First-principles data

At the PBE+D3(BJ) level, Sb4Se3Te3 (space group Pm) shows a calculated band gap of 0.56 eV. As measured, Sb2Se1.5Te1.5 (alloy) has an optical gap of 0.09 eV (optical properties).
At the HSE06@PBE level, HfSiC₂ (space group P3m1, no. 156) shows a calculated band gap of 1.89 eV.
According to DFT (PBEsol), the (111) face of Co₃Mn (space group Pm3̄m, no. 221) (film thickness 5.9 Å) (remark: doubtful) has a calculated band gap of 0.00 eV.
According to HSE06@PBE, a 2D form of SnPbS₂ (space group Amm2, no. 38) (3L) has a calculated band gap of 0.84 eV. As measured, bulk SnPbS2 (Pnma) has an optical gap of 1.05 eV.
According to DFT-LDA, WMoTe4 (space group Pmmn) has a calculated band gap of 0.75 eV.
At the AM05 level, FeAuTe₂ (space group P3̄m1, no. 164) (remark: doubtful) shows a calculated band gap of 0.00 eV.
At the DFT (PBE) level, the (111) face of Cu3Au-type AuAg₃ (film thickness 9.4 Å) shows a calculated band gap of 0.00 eV.
At the HSE03 level, niningerite (magnesium monosulfide) shows a calculated band gap of 3.51 eV.
At the r2SCAN+rVV10 level, the (100) face of TiLaKO₄ (space group P4/nmm, no. 129) (film thickness 7.6 Å) shows a calculated band gap of 3.39 eV. When bulk TiLaKO4 (P4/nmm) is measured, the band gap is 4.09 eV (powder).
According to r2SCAN+rVV10, NiNbO4 (space group P2/c) (remark: doubtful: the gap is so narrow that the bands may be crossed or inverted) has a calculated band gap of 0.11 eV.
According to LDA (VWN), NbHfSe₄ (space group P2/m, no. 10) has a calculated band gap of 0.00 eV.
According to hybrid DFT (HSE06), the (112̄0) face of ordered PbSe₀.₅Te₀.₅ (space group R3̄m, no. 166) (film thickness 8.9 Å) has a calculated band gap of 1.44 eV. In experiments on bulk PbSe0.5Te0.5 (alloy, Fm-3m), the band gap is 0.3 eV (300 K, optical gap).
According to DFT (r2SCAN), body-centered cubic elemental tantalum has a calculated band gap of 0.00 eV. Experiment gives it a band gap of 0 eV (a metal, no gap).
According to HSE06@PBE, a 2D form of MoSTe (space group R3m, no. 160) (2L) has a calculated band gap of 0.57 eV.
According to r2SCAN+rVV10, the (001) face of RhRuO₄ (space group P2₁/c, no. 14) (film thickness 5.1 Å) has a calculated band gap of 0.00 eV.
At the hybrid DFT (HSE06) level, a (001)-cut slab of cadmium monoxide (≈12 Å thick, Cd → Mg substitution at the outermost Cd sites) shows a calculated band gap of 1.80 eV.
According to WC, a (001)-cut slab of titanium disilicide (≈7 Å thick, Si → Al substitution at the outermost Si sites) has a calculated band gap of 0.00 eV.
According to mBJ, ordered Mg₀.₇₅Zn₀.₂₅O (space group Cmmm, no. 65) has a calculated band gap of 5.27 eV.
According to hybrid DFT (HSE06), ScYN₂ (space group P4/mmm, no. 123) has a calculated band gap of 1.01 eV.
At the HSE06@PBE level, the (010) face of Ga₂InP₃ (space group Imm2, no. 44) (film thickness 17.7 Å) shows a calculated band gap of 1.49 eV.
At the DFT (r2SCAN) level, the (100) face of PdCs₂I₆ (space group I4/mmm, no. 139) (film thickness 4.4 Å) shows a calculated band gap of 1.13 eV.
At the PBE+D3(BJ) level, the (110) surface of zinc-blende GaP (space group F-43m) (9.6 Å film) shows a calculated band gap of 0.94 eV. Measurements on GaP (F-43m) find a band gap of 2.25 eV (p-type).
According to HSEsol, the (0001) surface of geikielite (MgTiO3) (space group R-3) (18.5 Å film) has a calculated band gap of 5.25 eV. As measured, bulk MgTiO3 (R-3) has a band gap of 3.7 eV (298 K).
At the DFT (PBE) level, the (101̄0) face of VTa₂C₃ (space group P3̄m1, no. 164) (film thickness 8.1 Å) shows a calculated band gap of 0.00 eV.
According to HSE06@PBE, α-LiGaO2 (space group R-3m) has a calculated band gap of 5.73 eV. When LiGaO2 (Pna21) is measured, the band gap is 5.2 eV.
At the HSEsol level, the (0001) face of 4H-germanium (hydrogen-terminated film, 6.7 Å thick) shows a calculated band gap of 1.44 eV.
According to hybrid DFT (HSE06), In₃AlMg₂S₈ (space group R3̄m, no. 166) has a calculated band gap of 2.57 eV.
At the HSE06@PBE level, the (11-20) surface of CdZnS2 (space group R3m) (5.9 Å film) shows a calculated band gap of 3.07 eV.
At the PBEsol+D3 level, a 2D form of indium(II) telluride (space group P6₃/mmc, no. 194) (3L) shows a calculated band gap of 0.68 eV. Experiment gives InTe (P63/mmc) a band gap of 1.8 eV (film, 2 layers, scanning tunnelling spectroscopy).
At the DFT (PBE) level, the (101) face of NbHfO₄ (space group P4/mmm, no. 123) (film thickness 8.7 Å) shows a calculated band gap of 0.00 eV.
At the hybrid DFT (HSE06) level, the (001) face of OsSbS (space group P2₁/c, no. 14) (film thickness 11.6 Å) shows a calculated band gap of 0.00 eV. Measurements on bulk OsSbS (P21/c) find a band gap of 1.2 eV (powder, 300 K, handbook value).
According to HSE06@PBE, γ-silver monoiodide has a calculated band gap of 2.44 eV. Measurements on it find a band gap of 2.8 eV (zincblende).